{"compound": "Pd₃Sn₇", "space_group": "Im3̄m, no. 229", "method": "PET-OMat-S (machine-learned potential)", "compression modulus [GPa]": 71}
{"compound": "LaGa₂", "space_group": "P6/mmm, no. 191", "system": "+1% uniaxial strain along [1-100]", "method": "PBEsol", "volume per atom [Å^3/atom]": 23, "experiment": "unstrained LaGa2 (P6/mmm): volume = 23.72 Å³/atom (293 K, diffraction)"}
{"compound": "Ag₂AuSn₄", "space_group": "C2/m, no. 12", "method": "r²SCAN", "enthalpy of formation [eV per atom]": 0.0}
{"compound": "Hf₃Cr₂In₃", "space_group": "Immm, no. 71", "system": "spins alternating (001) planes", "method": "PBEsol", "net magnetization [μB per atom]": 0.0}